formula	space group	system	method	remark	result	observed
cubic BaSnO3	Pm-3m	Y substituting for Ba, 1 in 7	PBEsol	-	lattice constant a 4.141 Å; mean distance from the doped site to its 12 nearest neighbours 2.770 Å; change in volume per atom 1.156 %	-
Al3Cu2Ag(100) surface	C2, no. 5	film thickness 9.1 Å	PBEsol	-	surface energy 0.7 J/m2	-
ordered MoS1.5Se0.5	P2_1/m, no. 11	2D sheet, 1L	r2SCAN	doubtful	ionization potential 6.2 eV	-
2H beta-GaSe	-	2D sheet, N = 2 layers	rev-vdW-DF2	-	ionization potential 5.7 eV	GaSe (P-6m2): ionisation energy = 5.4 eV (ultraviolet photoemission in ultrahigh vacuum)
cubic Ag2O(111) surface	-	film thickness 8.1 Å	PBEsol	-	surface energy 0.6 J/m2	-
ordered Mg0.5Cd0.5Se(11-20) surface	R-3m, no. 166	film thickness 7.9 Å	PBEsol	-	mean distance to the nearest neighbour 2.597 Å; distance between the film's outermost nuclei 6.210 Å; shortest distance between two atoms 2.545 Å	-
Cd3SSe2	Imm2	(100) surface, 4.3 Å film	r2SCAN	-	ionization potential 6.1 eV	-
Hg2Mg2TeSe3	R3m, no. 160	P dopant on a Se site (P_Se) (site 2 of 3), sublattice concentration 1/12	PBEsol	-	lattice constant a 4.332 Å; lattice constant c 42.48 Å; mean distance from the doped site to its 4 nearest neighbours 2.470 Å; change in volume per atom -1.031 %	-
ordered LaCl1.5I1.5	Amm2, no. 38	neutral O in an interstitial position (O_i), 24 atoms per supercell, pure elements as reference	r2SCAN+D3(BJ)-ATM	doubtful: it includes the strain energy of another functional's geometry	formation energy -0.1 eV	-
ZnAgPt2	P4/mmm, no. 123	-	PBE	-	density of states within about 0.4 eV of the Fermi level 0.372 states/eV per atom	-
MgCd2Zn3O6	C2	-	AM05	-	electron effective mass 0.13 m_e	-
InCuSSe	P3m1, no. 156	Pb dopant on an In site (Pb_In), sublattice concentration 1/9	PBE	-	lattice constant a 4.075 Å; lattice constant c 6.647 Å; mean distance from the doped site to its 4 nearest neighbours 2.905 Å; change in volume per atom 1.079 %	-
ZnHgSeTe(11-20) surface	P3m1, no. 156	film thickness 4.3 Å	PET-OMAD-S (machine-learned potential)	-	surface energy 0.2 J/m2	-
B1 NaH	-	Sn dopant on a Na site (Sn_Na), sublattice concentration 1/16	r2SCAN	doubtful	change in volume per atom 4.451 %	-
IrLaGe3(100) surface	I4mm, no. 107	film thickness 4.4 Å	optB88-vdW	-	work function 4.2 eV	-
Tl3AsSe3	R3m	-	PBEsol	-	formation energy -0.3 eV/atom	-